First-principles data

Formula & Symmetry & System & Functional & Result & experiment \\
\hline
Al7GaP8 & R3m & - & DFT (PBEsol) & average electron effective mass 0.33 m₀ & - \\
Cd3Y & Fm-3m & pressurized to 2 GPa & r2SCAN meta-GGA & unit-cell parameter a 7.064 Å; density 8.031 g/cm^3; mean nearest-neighbor separation 3.059 Å; distance from yttrium to the closest atom in its first coordination shell 3.059 Å; longest Y bond length in the first coordination shell 3.059 Å; dilatation ΔV/V -2.783 % & Cd3Y (Fm-3m) at ambient pressure: a = 7.412 Å (diffraction) \\
AsMg3P & Pmm2 & biaxially strained by +2% in the (001) plane & PET-OMat-S (machine-learned potential) & elastic strain energy 6.149 meV per atom; average in-plane stress (tensile positive) 2.061 GPa & - \\
wurtzite CdTe & P63mc & - & PBEsol+D3(BJ) & arithmetic mean of the Voigt and Reuss shear moduli 9.35 GPa; modulus of elasticity (Hill average) 26.33 GPa; elastic constant C11 60.50 GPa; elastic constant C12 46.67 GPa; elastic constant C13 35.63 GPa & CdTe (F-43m): shear modulus 13.9 GPa (polycrystal); CdTe (zincblende, F-43m): Young's modulus 37 GPa \\